DFT results

[LDA] rhombohedral molybdenum disulphide, shear strain of +2.4% between the [1-100] and [0001] directions (remark: without LO-TO splitting): top zone-centre optical mode = 470 cm⁻¹ [expt.: unstrained MoS2 (P63/mmc): highest zone-centre phonon 470 cm⁻¹ (300 K, infrared reflectivity)]
[PBEsol] In2B3N5 (I-4m2, tetragonal), P = 2 GPa (remark: without LO-TO splitting): top zone-centre optical mode = 1027 cm⁻¹